DFT results

formula & space group & case & theory & E_f [eV/atom] & observed \\
\hline
GaTc7Hf & Fmm2, #42 & no spin & r2SCAN & -0.09 & - \\
NaB5C & Pnma, #62 & - & r²SCAN+rVV10 & -0.15 & - \\
Os2ThGe2 & P4/nmm, #129 & - & r2SCAN & -0.41 & - \\
CaNH & Pnma, #62 & - & r2SCAN & -0.90 & - \\
Cs2PdI4Br2 & Imm2 & - & r²SCAN+rVV10 & -1.02 & - \\
CsBiP2Se6 & P21 & - & r²SCAN+rVV10 & -0.51 & - \\
AlSc3H & Pm-3m, #221 & - & r2SCAN & -0.39 & - \\
SnIrNaH6 & F-43m, #216 & - & r2SCAN & -0.13 & - \\
In2RhLi & Fm-3m, #225 & - & r²SCAN+rVV10 & -0.50 & - \\
LuBr3 & R-3, #148 & - & HSE06+D3 & -2.03 & - \\
LaGeI & P-3m1, #164 & - & LDA & -1.15 & - \\
Al2Sr10ClF25 & Fd-3m, #227 & - & r2SCAN & -4.13 & - \\
NiAs-type VP & P63/mmc, #194 & - & r2SCAN & -0.92 & formation enthalpy -255.2 kJ/mol (298 K) \\
Ni2CsSb2 & C2/m, #12 & no spin & r2SCAN & -0.31 & - \\
WBi2O6 & Fmm2, #42 & - & r²SCAN+U & -1.83 & WBi2O6 (Pca21): formation enthalpy -1441 kJ/mol, or -1.659 eV/atom (oxide-melt solution calorimetry) \\
PtNiBa2O6 & P-3m1, #164 & - & r²SCAN+U & -1.84 & - \\
TeI3Br & Immm, #71 & - & optB86b-vdW & -0.09 & - \\
Al2CaSi2 & P-3m1, #164 & - & r2SCAN & -0.35 & - \\
Tl3HgTb2 & Cmmm, #65 & - & r2SCAN & -0.41 & - \\
AuLiS & Cmme, #67 & - & vdW-DF-cx & -0.69 & - \\
Y3Te4 & Pm-3m, #221 & - & r²SCAN+rVV10 & -1.58 & - \\
NbICl4 & C2/c & - & r²SCAN+rVV10 & -1.30 & - \\
InCsF4 & P4/mbm, #127 & - & r2SCAN & -2.94 & - \\
SrMn2N2 & P-3m1 & - & r2SCAN & -0.65 & - \\